BeF2 (R-3m): theory against experiment

Volume. Calculations give 19.42 Å³/atom with r²SCAN+rVV10. Experiment gives 19.94 Å³/atom (diffraction).